First-principles data

Task: estimate the DFT-HSE06 result for Sc3O (R-3c).
Answer: electronic DOS in a window of about ±0.2 eV centered on the Fermi energy 0.818 states/eV per atom

Q: What does DFT-HSE06 give for YLaRbKTe3S (Pm, monoclinic)?
A: The V/N is 36.2 Å3/atom.

Q: What does DFT-PBEsol give for In6AlP7 (R3m)?
A: The lowest zone-center optical phonon frequency (negative if imaginary) is 31.07 cm-1.

Task: estimate the GLLB-SC result for Pb2CdS3 (lead cadmium sulfide) (Immm, orthorhombic) ((001) in-plane biaxial strain of +4.5%).
Answer: calculated VBM–CBM gap 1.19 eV

Q: What does DFT-PBEsol give for Ti2TaV3C4 (titanium tantalum vanadium carbide) (C2, monoclinic) (remark: doubtful: it relaxed to a cell whose proportions differ from the given one's by over 8%)?
A: The polycrystalline longitudinal sound velocity is 7.577 km/s, the polycrystalline transverse sound velocity is 4.469 km/s and the Debye characteristic temperature from elastic data is 657.5 K.

Q: What does BEEF-vdW give for ordered Ta0.5Nb0.5 (Fd-3m, cubic)?
A: The V/N is 18.3 Å3/atom.

Q: What does DFT-r2SCAN give for Al5N2As3 (I-4m2)?
A: The heat of formation is -0.72 eV atom⁻¹.

Q: What does PET-OMAD-S+D3(BJ) (machine-learned potential) give for Zr2HfSSe5 (Cm, monoclinic)?
A: The bulk modulus B is 44 GPa.

Q: What does SevenNet-l3i5+D3(BJ) (machine-learned potential) give for K3RbBeAs2 (potassium rubidium beryllium arsenide) (R3m, rhombohedral)?
A: The lowest zone-center optical phonon frequency (negative if imaginary) is 44.16 cm-1.

Task: estimate the DFT-r2SCAN result for RuRh2Pd intermetallic (P4/mmm, tetragonal).
Answer: product of resistivity and electron mean free path in the ab plane 4.279 10⁻¹⁶ Ω m² and c-axis resistivity scaling figure of merit (ρ0λ) 7.239 10⁻¹⁶ Ω m²

Q: What does MS0 give for Sn2TeS6 (P-31m, trigonal)?
A: The calculated VBM–CBM gap is 1.08 eV.

Q: What does r2SCAN50 give for MgLuAlO4 (Imma) (+2% uniaxial strain along [010])?
A: The calculated VBM–CBM gap is 8.31 eV.

Task: estimate the r2SCAN+D3(BJ) result for ZrTi2Se6 (zirconium titanium selenide) (P-3m1, trigonal) (remark: without LO-TO splitting).
Answer: top zone-centre optical mode 299 cm-1

Task: estimate the DFT-r2SCAN result for SrPdSn3 intermetallic (I4mm, tetragonal).
Answer: density 6.940 g/cc, mean nearest-neighbour distance 2.827 angstrom, cell parameter a 4.821 angstrom, unit-cell parameter c 11.33 angstrom and average distance from the Sn site to its first coordination shell 3.097 angstrom
Experiment gives it a = 4.793 Å (X-ray powder diffraction).

Q: What does DFT-HSE06 give for TaMn2 intermetallic (I4/mmm, tetragonal)?
A: The V/N is 13.2 Å3/atom.
Measurements on TaMn2 (P63/mmc) find a volume of 13.26 Å³/atom (diffraction).

Task: estimate the evGW0@r2SCAN result for AlNaSbH (P63mc, hexagonal).
Answer: calculated VBM–CBM gap 2.76 eV

Q: What does r2SCAN+D3(BJ) give for 1T-zirconium disulfide?
A: The calculated VBM–CBM gap is 1.17 eV.
As measured, it has a band gap of 1.82 eV.

Task: estimate the DFT-PBEsol result for ordered Hg0.8Zn0.2S0.4Se0.6 (Imm2, orthorhombic).
Answer: heat of formation -0.30 eV atom⁻¹

Task: estimate the DFT (LDA) result for ZrTa3Cr8 intermetallic (P-4m2, tetragonal).
Answer: electronic DOS in a window of about ±0.4 eV centered on the Fermi energy 0.969 states/eV per atom

Q: What does MACE-MPA-0 (machine-learned potential) give for NbCuB (P-62m) (remark: without LO-TO splitting)?
A: The top zone-centre optical mode is 419 cm-1.

Q: What does DFT-HSE06 give for La4Se3SF4 (Fmm2, orthorhombic) (remark: doubtful: it includes the strain energy of another functional's geometry)?
A: The energy of mixing ΔE_mix (reference states: LaSF and LaSeF, both in space group P-6m2) is 4.790 meV/atom.

Q: What does WC give for LaCuSb (lanthanum copper antimonide) (P63/mmc, hexagonal)?
A: The calculated VBM–CBM gap is 0.00 eV.

Task: estimate the HSE12s result for BaMg2Ag2 intermetallic (I4/mmm, tetragonal).
Answer: bulk modulus B 33 GPa

Task: estimate the DFT-PBEsol result for CdYAuGa intermetallic (F-43m, cubic).
Answer: heat of formation -0.56 eV atom⁻¹

Task: estimate the rVV10 result for TiPH (F-43m, cubic) (remark: without LO-TO splitting).
Answer: top zone-centre optical mode 401 cm-1

Task: estimate the DFT (LDA) result for layered MoLiO2 (R-3m, rhombohedral).
Answer: electronic DOS in a window of about ±0.2 eV centered on the Fermi energy 0.236 states/eV per atom and mean Fermi speed 6.719 10⁵ m/s

Q: What does optB88-vdW give for CdTe (cadmium telluride)?
A: The calculated VBM–CBM gap is 0.55 eV.
Experimentally, it has a band gap of 1.56 eV (zincblende, 300 K).

Task: estimate the mTASK result for CsRbCdBe2O4 (Cm).
Answer: me* 0.52 m_0

Task: estimate the DFT-PBEsol result for SiGe2S6 (Fdd2, orthorhombic).
Answer: V/N 26.9 Å3/atom

Task: estimate the HSE03 result for TiAu3 intermetallic (Fmmm, orthorhombic).
Answer: electronic DOS in a window of about ±0.4 eV centered on the Fermi energy 0.588 states/eV per atom

Q: What does r2SCAN+D3(BJ) give for VW2MoSi8 (vanadium tungsten molybdenum silicide) (Pmmm, orthorhombic)?
A: The V/N is 13.0 Å3/atom.

Q: What does DFT-HSE06 give for LaAu2Cd2 intermetallic (I4/mmm, tetragonal) (lattice fixed to that of LaAu2Ag2)?
A: The electronic DOS in a window of about ±0.2 eV centered on the Fermi energy is 0.391 states/eV per atom.